crystal, symmetry, system, method, result, experimental value
Ni2TiSn, Fm-3m, -, r2SCAN+rVV10, formation energy from the elements -0.46 eV/atom, "formation enthalpy = -187 kJ/mol, or -0.485 eV/atom (298 K, direct reaction calorimetry)"
ZrMoN2, Pnma, -, DFT-r2SCAN, atomic volume 11.0 Å³ per atom, -
monoclinic MgSe3Zn2, Cc, -, DFT-HSE06, calculated bandgap energy 2.73 eV, -
hexagonal Co3GaZr2, P6_3/mmc, (10-12) facet, DFT-r2SCAN, E_ad of F using r²SCAN -2.461 eV, -
InGaTe3, Cc, (010) surface, DFT-r2SCAN, E_ads of NH3 (r2SCAN) -1.16 eV, -
orthorhombic Fe5GaPt6, Immm, -, DFT-r2SCAN, maximum atomic magnetic moment μ_max 3.35 Bohr magnetons; μ_0M 1.26 T; unsigned degree of spin polarisation at E_F 52 %; energy of the lowest non-ferromagnetic order relative to the ferromagnetic state 37 meV per magnetic atom, -
tetragonal Ga2ZnZr, P4/mmm, (111) facet, the study of adsorption in HSE06+D4 (starting from r2SCAN's structures), H adsorption energy (HSE06+D4) -0.48 eV, -
monoclinic GdO8RbW2, C2/c, -, r2SCAN+U, atomic volume 13.6 Å³ per atom, "volume = 13.53 Å³/atom (293 K, diffraction)"